First-principles data

With BLYP+D3, we obtain for MgZn3O4 in Pmm2 (+1.5% biaxial strain in the (001) plane) a mean electron mass of 0.22 electron masses.
With MACE-MPA-0 (machine-learned potential), we obtain for TaSiC2 in P3m1 a shear modulus (Hill average) of 33.69 GPa, a Young's modulus (Hill average) of 95.12 GPa, an elastic constant C11 of 271.1 GPa, an elastic constant C12 of 139.7 GPa, an elastic constant C13 of 122.5 GPa and an elastic constant C33 of 301.8 GPa.
With rVV10, we obtain for GeSiO4 in #4 (-0.5% isotropic strain within the (001) plane) a calculated smallest direct gap of 3.961 eV.
Calculations on ZrSi3O8 in #6 with MACE-MPA-0 (machine-learned potential) yield a volume of 14.2 Å³ per atom.
With rVV10, we obtain for TaWO4 in #187 (-1.5% isotropic strain within the (0001) plane) a strain normal to the (0001) plane of 0.786 %.
With PBEsol, we obtain for TiSiO4 in P2 (+1.5% uniaxial strain along [001]) a volume of 16.1 Å³ per atom.
Calculations on Ga4SnO8 in #12 (+1.5% isotropic strain within the (100) plane) with PBE yield a lattice constant a of 12.21 Å, a lattice constant b of 3.185 Å, a lattice constant c of 9.872 Å, a density of 5.491 g/cm³, a mean distance to the nearest neighbour of 1.924 Å and a shortest distance from O to its first shell of neighbours of 1.867 Å.
With LDA, we obtain for trigonal trimagnesium diantimonide (remark: without LO-TO splitting) a top optical phonon of 251 cm⁻¹.
Calculations on Fe2Ni in Fd-3m with PW91 yield an energy of formation of 0.18 eV per atom.
Calculations on ScAgTi2O6 in #121 with optB88-vdW yield a calculated band gap of 1.54 eV.
Calculations on AlNbO4 in P-4m2 with HSEsol yield a calculated band gap of 3.60 eV.
With PBEsol, we obtain for Cs2Sn2Cl5Br in Cmmm a density of 3.684 g/cm³, a mean distance to the nearest neighbour of 2.964 Å, a lattice constant a of 11.01 Å, a lattice constant b of 11.31 Å, a lattice constant c of 5.506 Å and a mean distance from the Sn site to its 6 nearest neighbours of 2.779 Å.
With PBEsol, we obtain for monoclinic rubidium tantalate in #12 (+3.6% strain along [010], no Poisson relaxation) a mean distance to the nearest neighbour of 2.105 Å, a shortest distance from O to its first shell of neighbours of 1.824 Å and a longest distance from O to its first shell of neighbours of 2.098 Å.
Calculations on cubic strontium tin oxide in #221 with LAK yield a volume of 13.6 Å³ per atom. In experiments on SrSnO3 (Pnma), the volume is 13.07 Å³/atom (diffraction).
Calculations on Ca3PbS in #221 (at 1 GPa) with PW91 (remark: doubtful: differences from other cells or methods may come from unequal k-meshes, smearings or other settings) yield a bulk modulus of 42 GPa.
With SCAN, we obtain for SrAl2TiO6 in P4/mmm (on the lattice of SrAl2PbO6) a calculated band gap of 0.49 eV.
Calculations on K2ClI in #38 with rev-vdW-DF2 yield an energy of formation of -1.85 eV per atom.
With GFN1-xTB (tight binding), we obtain for Ga2AlPAs2 in #156 (+0.5% isotropic strain within the (0001) plane) an energy relative to the unstrained cell of 0.363 meV/atom and a mean in-plane stress, positive in tension of 0.566 GPa.
Calculations on BiFe2AlO6 in #146 (-2.4% isotropic strain within the (0001) plane) with revPBE yield a calculated smallest direct gap of 0.808 eV.
With PBEsol, we obtain for AuCu3Ge4 in #10 ([100] axis strained uniaxially by -1.5%) a density of states within about 0.2 eV of the Fermi level of 0.337 states/eV per atom, an energy relative to the unstrained cell of 1.991 meV/atom and a uniaxial stress, positive in tension of -2.519 GPa.
Calculations on GaAl2Sb3 in I-4m2 (+1% uniaxial strain along [001], other dimensions held) with MACE-MPA-0 (machine-learned potential) yield a lowest optical phonon at the zone centre (negative if imaginary) of 59.96 cm⁻¹.
Calculations on HgMnTe2 in #160 with PET-OMat-S (machine-learned potential) (remark: not the ground state) yield an elastic constant C44 of 11.09 GPa, a Poisson's ratio (Hill average) of 0.341, a longitudinal speed of sound in a polycrystal of 2.884 km/s, a transverse speed of sound in a polycrystal of 1.418 km/s and an elastic Debye temperature of 146.1 K.
With PBEsol, we obtain for Sr2TiPbO6 in I4/m (remark: without LO-TO splitting) a top optical phonon of 731 cm⁻¹.
Calculations on ZrSiC2 in P63mc with PBEsol yield a bulk modulus of 166 GPa.